Simulation summary

HISS run on Cd5Zn3Se6Te2 in R3m, Mg substituting for Zn (site 1 of 3), 1 in 9 finished: calculated widest gap near the Fermi level = 0.940 eV, calculated gap between filled and empty levels = 0.940 eV
DFT (LDA) run on MgCd₂Hg₂Te₅ in Imm2, orthorhombic, (1 0 0) surface plane, 9.2 Å film finished: ionization potential = 5.40 eV
DFT (LDA) run on MgScSnN3 in Cc, P substituting for N (next to 1 Mg, 2 Sc and 1 Sn), 1 in 24 finished: calculated widest gap near the Fermi level = 2.019 eV, calculated gap between filled and empty levels = 2.019 eV
DFT (r2SCAN) run on Ti₃MoGe₈ in Pm, monoclinic finished: density of states within about 0.4 eV of the Fermi level = 0.464 states/eV per atom, energy of mixing from TiGe2 and MoGe2 in the Pnma structure = 59.74 meV/atom
WC run on CaLaPd₄Ga₂ in P-6m2, hexagonal, (11-20) surface plane, 8.7 Å film finished: density of states within about 0.2 eV of the Fermi level = 0.567 states/eV per atom
DFT (r2SCAN) run on Mo₂SSe₂Te in C2/m, monoclinic, sheet, 1 layer (remark: doubtful: it includes the strain energy of another functional's geometry) finished: formation energy = -0.65 eV/atom
hybrid DFT (HSE06) run on bct Sn in I4/mmm, tetragonal, (1 0 1) surface plane, 10.3 Å film finished: work function = 4.26 eV [measured: Sn (I41/amd): work function 4.42 eV]
hybrid DFT (HSE06) run on ScGe in Pnma finished: density of states within about 0.4 eV of the Fermi level = 0.363 states/eV per atom
SG4 run on Ca₃Pd₈Au in R3m, rhombohedral, Zn-for-Au substitution, 1 in 4 finished: density of states within about 0.4 eV of the Fermi level = 0.560 states/eV per atom
hybrid DFT (HSE06) run on Pt₂SnGeSe₂ in P2₁, monoclinic finished: formation energy = -0.68 eV/atom
HISS run on Ga2Al in P4/mmm, neutral Ga vacancy, 54-atom cell finished: density of states within about 0.4 eV of the Fermi level = 0.334 states/eV per atom
DFT-PBEsol run on CoPtGe2 in P21/m, Fe substituting for Co, 1 in 8 finished: substitution energy = 0.39 eV